According to PW91, Cs3Rb in Fm-3m (+2% biaxial strain in the (111) plane, other dimensions held) has an electronic density of states near the Fermi level (within about 0.2 eV) of 0.727 states/eV per atom and an average Fermi velocity of 6.043 10⁵ m/s.
At the PBEsol level, Pt2CoNiAl4 in P4/mmm shows a density ρ of 9.831 g/cm³, a mean NN distance of 2.576 Å, a unit-cell parameter a of 5.602 Å, a c of 3.314 Å and a ⟨d⟩ from the Pt site to its 8 NNs of 2.582 Å.
According to PET-MAD-S 1.6+D3(BJ) (machine-learned potential), wurtzite HgTe has a volume per atom of 34.9 Å3/atom. As measured, HgTe (F-43m) has a volume of 33.70 Å³/atom (diffraction).
At the PBEsol level, Mo₃Co₃Ge₂Si in P-6 shows a density ρ of 9.133 g/cm³, a mean NN distance of 2.379 Å, a unit-cell parameter a of 6.020 Å, a c of 3.696 Å and a ⟨d⟩ from the Mo site to its 15 NNs of 2.818 Å.
According to PET-OMat-S (machine-learned potential), SrPtSb in P-6m2 ((0001) biaxial strain, ε = +1.5%) (remark: without LO-TO splitting) has a highest phonon wavenumber at q = 0 (without LO–TO splitting) of 160 cm⁻¹.
According to r2SCAN+D3(BJ), tetragonal rutile SnO₂ ((110) biaxial strain, ε = +2.4%) has a lowest zone-center optical phonon frequency (negative if imaginary) of 136.2 cm⁻¹.
At the PBE level, Be₄CuAl in F-43m ((110) biaxial strain, ε = -3%) shows an electronic density of states near the Fermi level (within about 0.2 eV) of 0.141 states/eV per atom and an average in-plane stress (σ_xx + σ_yy)/2 (tensile > 0) of -10.40 GPa.
According to PBE, Ge3CdS2Te2 in P4/mmm has a volume per atom of 24.4 Å3/atom.
At the r²SCAN level, ordered Si₀.₅Ge₂.₅N₄ in Pm ((001) biaxial strain, ε = -0.75%) shows a maximum distance from N to its first-shell neighbors of 1.865 Å and an ε_zz (z normal to the (001) plane) of 0.573 %.
At the MACE-MPA-0 (machine-learned potential) level, Ta₄HfNbC₂N₄ in P3m1 shows a formation energy from the elements of -0.81 eV/atom.
At the r²SCAN level, Ti₃TaNb₄Ru₈ in P4mm (under 16 GPa pressure) shows a unit-cell parameter a of 3.002 Å, a c of 25.59 Å, a density ρ of 10.84 g/cm³, a mean NN distance of 2.627 Å, a minimum distance from Ru to its nearest neighbors of 2.568 Å and a volume change of -5.704 %.
At the PBE level, Ta₂O₅ in Pmm2 ((100) biaxial strain, ε = +3%) shows a volume per atom of 13.5 Å3/atom. Measurements on unstrained Ta2O5 (Pmmm) find a volume of 12.73 Å³/atom (diffraction).